Computed values

Zr2HfSiO8 (Cmmm) by r2SCAN → hole mass (harmonic mean over directions) 2.289 m_e
spinel CdCr2S4, biaxially strained by -1% in the (001) plane by PET-OMat-S (machine-learned potential) → volume 19.5 Å³ per atom [expt.: unstrained CdCr2S4 (Fd-3m): volume = 19.05 Å³/atom (diffraction)]
SnSi7 (Cm), lattice fixed to that of GeSi7 by PBE+SOC (remark: doubtful: the gap is so narrow that the bands may be crossed or inverted) → calculated band gap 0.10 eV
ZnSeO3 (Pbca), under uniaxial strain of +2.25% in the [100] direction by PBEsol → longest distance from Se to its first shell of neighbours 1.754 Å, mean transverse strain -0.522 %
NbTaC2 (P4/mmm) by PBEsol → bulk modulus 334 GPa
CsGeI3 (R3m) by PBEsol → elastic constant C33 21.26 GPa, elastic constant C44 7.92 GPa, Poisson's ratio (Hill average) 0.263, longitudinal speed of sound in a polycrystal 2.392 km/s, transverse speed of sound in a polycrystal 1.357 km/s, elastic Debye temperature 131.3 K
KNbO3 (Amm2), relaxed from Pm by AM05 (remark: doubtful: it includes the strain energy of another functional's geometry) → energy relative to the R3m structure 0.26 meV/atom
Mg4AlNbO8 (I-4) by PBE (remark: without LO-TO splitting) → highest zone-center phonon frequency 815 cm⁻¹
MgCo16Al12 (I-43m) by PBE → volume 12.4 Å³ per atom
LuSc3Ga2Al2O12 (R3), under uniaxial strain of +1.2% in the [0001] direction by SevenNet-0 (machine-learned potential) → volume 10.8 Å³ per atom
BaSrTi2O6 (Cm) by PW91 → calculated smallest direct gap 2.366 eV [expt.: BaSrTi2O6 (alloy, Pm-3m): smallest direct gap = 3.96 eV (film, optical transmittance)]
wurtzite MgTe (P63mc), -2% biaxial strain in the (11-20) plane by WC → calculated smallest direct gap 2.357 eV [expt.: unstrained MgTe (β, wurtzite, P63mc): band gap = 3.49 eV (direct)]